PBE gives a sheet of 1T-PtSe2 (space group P-3m1) (2 layers) an E_vac − E_CBM of 4.60 eV.

LDA predicts that a (0 0 1)-oriented surface of alpha-cristobalite SiO2 (space group No. 96) (15.5 Å thin film) has an E_vac − E_CBM of 4.41 eV. When SiO2 (phase not stated) is measured, the electron affinity is 0.9 eV.

PBEsol predicts that a (0 1 0)-oriented surface of B3SbAs2 (space group No. 44) (20.9 Å thin film) (remark: doubtful) has an electron work function of 4.77 eV.

PBEsol gives an atomically thin sheet of Sc6Se3TeS5 (remark: doubtful: the cell and its end members may not have kept one structure) an alloy formation energy referenced to the corresponding Sc2SeTe2 and Sc2SeS2 sheets of 2.294 meV/atom.

optB88-vdW predicts that BaNCSCl (space group No. 11) has an atomic volume of 23.2 A^3/atom. In the lab, BaNCSCl (P21/m) shows a volume of 23.32 Å³/atom (diffraction).

PBEsol gives the (11-20) surface of MgCd3Te4 (space group R3m) (4.6 Å film) an E_vac − E_CBM of 3.33 eV.

LDA predicts that the (100) surface of HfO2 (space group P42/nmc) (9.0 Å film) has a calculated VBM–CBM gap of 3.07 eV. Measurements on bulk HfO2 (phase not stated) find a band gap of 5.5 eV.

PBEsol predicts that the yttrium aluminum indium nitride YAl2InN4 (space group No. 47) (remark: doubtful: the cell and its end members may not have kept one structure) has an excess enthalpy over a mechanical mixture of Pmmm Y3InN4 and Pmmm Al3InN4 of 250.4 meV/atom.